r²SCAN run on monoclinic As5BaSc8Se5 (No. 10) finished: surface energy of the lowest termination of the easiest face = 0.49 J/m², work function of the lowest termination of the easiest face = 0.92 eV
r²SCAN+rVV10 run on orthorhombic AlAs (No. 55) finished: volume = 23.1 Å³ per atom [experimental value: AlAs (F-43m): volume = 22.67 Å³/atom (diffraction)]
r²SCAN run on Pt2Sb (Pnma), (111) surface finished: surface energy = 0.56 J/m²
HSE run on TmCu3I3Cl3 (P31m) (remark: 4f levels left out) finished: computed band gap = 1.52 eV
r²SCAN run on rhombohedral Bi3Pd (No. 166), spin-restricted finished: density = 10.42 g/cm³, cohesive energy = 2.85 eV/atom, states at Fermi level = 0.344 per eV per atom
the study of a defect (r²SCAN, against HSE06's band edges) run on K2Nb2MoO6 (Amm2), interstitial H finished: defect's formation energy in mid-gap, under the growth that favours it = 2.31 eV
r²SCAN run on cubic FeHfSn (No. 216) finished: formation energy = -0.14 eV per atom
BEEF-vdW, on RPBE's structures run on trigonal Pt5Te8(0001) (No. 164), slab: large (remark: relaxed again to a volume 9% larger than its try's) finished: adsorption energy of OH by BEEF-vdW = 0.27 eV, adsorption energy of OOH by BEEF-vdW = 3.27 eV, adsorption energy of OH less that of OOH by BEEF-vdW = -3.00 eV
r²SCAN run on rhombohedral Al3Cr3F30Y4 (No. 148) finished: formation energy = -3.85 eV per atom
r²SCAN run on Au4Ge3P5 (Pc) finished: net magnetic moment = 0.00 μB per atom
HSE run on orthorhombic Al3MgN5Sn (No. 20) finished: computed least direct gap = 3.61 eV
r²SCAN run on rhombohedral Co4Cu3Hf4Mg3Sb7(3-1-21) (No. 146), spin-restricted (remark: may be polar) finished: surface energy = 1.52 J/m²
r²SCAN run on tetragonal Ge10Ir4Y5(310) (No. 127) finished: surface energy = 1.42 J/m²
r²SCAN run on hexagonal B30CrNb14 (No. 191), spin-restricted finished: formation energy = -0.71 eV per atom
r²SCAN run on Ba2NiO3 (Immm) finished: density = 6.40 g/cm³, energy above competing phases = 40 meV/atom, cohesive energy = 5.13 eV/atom
HSE run on tetragonal AuNTh (No. 129) finished: computed band gap = 0.00 eV
HSE run on tetragonal Br2P2S3SeZn8 (No. 81) finished: computed least direct gap = 2.70 eV, computed band gap with spin-orbit coupling = 2.64 eV
r²SCAN+rVV10 run on monoclinic Cs2DyLuS2Se2 (No. 6) finished: shear modulus = 28 GPa, Young's modulus = 69 GPa
r²SCAN+rVV10 run on monoclinic Rb2Sb2Te6Zr (No. 12), neutral vacancy on the antimony sublattice (V_Sb), antimony-rich environment finished: formation energy = 2.08 eV
r²SCAN+rVV10 run on La8Ni2RuCu (Pm) finished: formation energy = -0.20 eV per atom
r²SCAN run on tetragonal Ag16Ge8Mg7PbSe32(101) (No. 81) finished: surface energy = 0.39 J/m²
DD-RSH-CAM with spin-orbit coupling run on chalcopyrite Ga2AsP (I-42d) finished: computed excess of the least direct gap over the band gap by DD-RSH-CAM = 0.00 eV
r²SCANh run on monoclinic Gd2O7Si2 (No. 12) finished: computed least direct gap = 6.10 eV, density = 5.44 g/cm³, energy above competing phases = 9 meV/atom [experimental value: Gd2O7Si2 (phase not stated): density = 5.34 g/cm³]
r²SCAN run on monoclinic Al2CsF15Hf2 (No. 5) finished: bulk modulus = 26 GPa